{"compound": "lithium orthotellurate", "space_group": "R-3", "method": "HSE06", "calculated band gap [eV]": 5.04}
{"compound": "Y3O3ICl2", "space_group": "C2/m", "method": "r²SCAN+rVV10", "crystallographic density Dx [g/cc]": 4.56, "atomisation energy per atom [eV atom⁻¹]": 6.18}
{"compound": "barium orthotitanate", "space_group": "Cmcm", "method": "r2SCAN", "volume [Å³/atom]": 18.9, "observed": "Ba2TiO4 (P21/c): volume = 17.61 Å³/atom (diffraction)"}
{"compound": "cesium hexachlorocerate(IV)", "space_group": "Fm-3m", "method": "PBE", "volume [Å³/atom]": 36.8, "observed": "Cs2CeCl6 (P-3m1): volume = 32.48 Å³/atom (diffraction)"}